Computed values

Formula, Symmetry, Case, Functional, Volume [Å³ per atom], expt.
TaNbRu2, P4/mmm, +3% biaxial strain in the (100) plane, PBEsol, 16, -
In2Ga2PAs3, Pm, -, LDA, 24, -
Cd2TeSe, P-4m2, -2.4% biaxial strain in the (110) plane, PBEsol, 31, -
Co2FeAl, Cmmm, Cmmm order with 67% unlike pairs, EAM (force field), 12, -
WMo3Te8, P-6m2, -, rev-vdW-DF2, 25, -
Na2SrGeS4, I-42m, -1.5% uniaxial strain along [001], MACE-MPA-0 (machine-learned potential), 24, "unstrained Na2SrGeS4 (R3c): volume = 23.15 Å³/atom (296 K, diffraction)"
Cu4InAu3Sn4, P4mm, +0.8% biaxial strain in the (001) plane, PET-OMAD-S (machine-learned potential), 19, -
Ga2TeSe, P-3m1, -3.6% uniaxial strain along [0001], PBE+D3(BJ), 27, -
NaPb, Pm-3m, -, PET-MAD-S 1.6 (machine-learned potential), 27, NaPb (I41/acd): volume = 31.04 Å³/atom (diffraction)
B2 PtHf, Pm-3m, -, PBEsol, 18, volume = 16.85 Å³/atom (diffraction)
YAgSi, P-62m, -, PET-OMat-S (machine-learned potential), 20, -
AgFeO2, Cmcm, +2% uniaxial strain along [100], PET-OMat-S (machine-learned potential), 13, unstrained AgFeO2 (R-3m): volume = 12.39 Å³/atom (diffraction)
GaB3N2P2, P3m1, -, PBE+D3(BJ), 11, -
Pb2ScNbO6, P4/mmm, -, r2SCAN, 13, -
InGa2AlSb4, Cm, -, PET-OMat-S (machine-learned potential), 32, -
alpha-Fe, -, -, PBE, 11, "volume = 11.64 Å³/atom (10 K, diffraction)"
SrCaNb2O6, P4/mmm, -, MACE-MPA-0 (machine-learned potential), 13, -
CaTiCl5, C2/c, -0.75% uniaxial strain along [001], PET-OMat-S (machine-learned potential), 27, -
Zr3TiO6S2, Pm, -, r2SCAN, 14, -
Al7PAs6, R3m, -1.2% uniaxial strain along [0001], PBE, 23, -
Sc2Y3AlN6, P2/m, -, PBE, 13, -
GeBiSbTe4, P2/m, +3% biaxial strain in the (100) plane, PET-OMat-S (machine-learned potential), 32, -
cubic Rb2MnF6, -, -, AM05, 18, volume = 16.64 Å³/atom (diffraction)
Li3SbO4, Pmn2_1, -, PBE, 12, "Li3SbO4 (P2/c): volume = 9.49 Å³/atom (293 K, diffraction)"